At the SevenNet-l3i5 (machine-learned potential) level, Ba3TaTi2O9 in P4/mmm shows an atomic volume of 13.6 Å3/atom.

According to r2SCAN+rVV10, HfSi4C3Ge2 in No. 160 has an atomic volume of 13.9 Å3/atom.

According to PET-OMat-S (machine-learned potential), A15 Ta3Si in Pm-3n has an atomic volume of 16.9 Å3/atom.

According to MACE-MPA-0 (machine-learned potential), NaYZr2O6 (sodium yttrium zirconium oxide) in No. 38 has an atomic volume of 14.6 Å3/atom.

At the GGA-PBEsol level, RbLiFBr in No. 160 shows an atomic volume of 22.0 Å3/atom.

According to LDA, BiSb3Te6 in No. 160 (under biaxial strain of -1% in the (0001) plane) has an atomic volume of 31.1 Å3/atom.

According to GGA-PBE, PbTiO2Te in No. 123 has an atomic volume of 18.9 Å3/atom.

According to r²SCAN, Ti3Ta2Cu5 intermetallic in No. 156 has an atomic volume of 14.9 Å3/atom.

At the r²SCAN level, B2 RuAl in No. 221 (under uniaxial strain of -1.2% in the [110] direction) shows an atomic volume of 13.2 Å3/atom. In experiments on unstrained RuAl (Pm-3m), the volume is 13.39 Å³/atom (diffraction).

At the SevenNet-0 (machine-learned potential) level, MgCuPCl in Pmm2 (-1.5% uniaxial strain along [100]) shows an atomic volume of 20.9 Å3/atom.

According to SevenNet-0 (machine-learned potential), Pb5CdSe6 (lead cadmium selenide) in No. 12 has an atomic volume of 29.0 Å3/atom.

According to GGA-PBE, Ag in Im-3m has an atomic volume of 17.9 Å3/atom. Experiment gives Ag (Fm-3m) a volume of 17.05 Å³/atom (293 K, diffraction).

At the r2SCAN+D3(BJ)-ATM level, Ba3SnTi2O9 in P4/mmm shows an atomic volume of 13.1 Å3/atom.

At the GGA-PBE level, tetragonal BaO2 in No. 139 shows an atomic volume of 17.7 Å3/atom. When it is measured, the volume is 16.33 Å³/atom (diffraction).

At the GGA-PBE level, Ba2BiTaO6 (barium bismuth tantalum oxide) in No. 148 (under biaxial strain of +2% in the (0001) plane) shows an atomic volume of 16.6 Å3/atom.

According to rigid-ion Morse (force field), Sr3ZrTi2O9 (strontium zirconium titanium oxide) in No. 164 has an atomic volume of 12.8 Å3/atom.

At the GGA-PBE level, YZn5 intermetallic in No. 191 shows an atomic volume of 17.2 Å3/atom. As measured, it has a volume of 17.00 Å³/atom (diffraction).

According to GGA-PBEsol, Au4In7Sb in Amm2 (-1.5% uniaxial strain along [010]) has an atomic volume of 23.5 Å3/atom.

According to PET-OMat-S+D3(BJ) (machine-learned potential), Al5P3As2 in No. 119 (under biaxial strain of -1.5% in the (110) plane) has an atomic volume of 20.9 Å3/atom.

According to GGA-PBE, IrAl2 intermetallic in No. 123 (under biaxial strain of +1% in the (001) plane) has an atomic volume of 17.6 Å3/atom.

At the PET-OMat-S (machine-learned potential) level, GaB5N5P in No. 156 (under biaxial strain of +2.4% in the (0001) plane) shows an atomic volume of 8.0 Å3/atom.

At the PET-OMat-S (machine-learned potential) level, Mn2FeCo intermetallic in No. 71 (under biaxial strain of +1.6% in the (001) plane) shows an atomic volume of 11.4 Å3/atom.

At the r²SCAN level, 33R-SiC shows an atomic volume of 10.3 Å3/atom. In the lab, SiC (P3m1) shows a volume of 10.34 Å³/atom (diffraction).

At the PET-MAD-S 1.6 (machine-learned potential) level, NbW2Mo2 in Cm (+2.4% biaxial strain in the (001) plane) shows an atomic volume of 16.7 Å3/atom.

At the GGA-PBE level, Mg3Cd3Zn2S8 (magnesium cadmium zinc sulfide) in No. 12 (pressurized to 4.5 GPa) shows an atomic volume of 17.7 Å3/atom.

At the GGA-PBEsol level, Zr5Al2C3 in R-3m (-3% uniaxial strain along [11-20]) shows an atomic volume of 15.9 Å3/atom.

At the SCC-DFTB (tight binding) level, open-framework Si (Si24) (under uniaxial strain of -1.2% in the [010] direction) shows an atomic volume of 21.8 Å3/atom. When unstrained Si (Fd-3m) is measured, the volume is 20.02 Å³/atom (diffraction).

According to PET-OMat-S (machine-learned potential), CuZnSe2 (copper zinc selenide) in No. 160 (under biaxial strain of -2% in the (0001) plane) has an atomic volume of 21.7 Å3/atom.

At the WC level, K in Im-3m shows an atomic volume of 69.4 Å3/atom. In the lab, it shows a volume of 71.77 Å³/atom (66 K, diffraction).

At the GGA-PBE level, Pb2SeTe in No. 74 shows an atomic volume of 32.6 Å3/atom.

At the GGA-PBEsol level, Ga2HfZrP4F2 in Imm2 (at 6 GPa) shows an atomic volume of 17.6 Å3/atom.

At the SevenNet-0 (machine-learned potential) level, Ruddlesden-Popper Sr2MoO4 shows an atomic volume of 15.0 Å3/atom.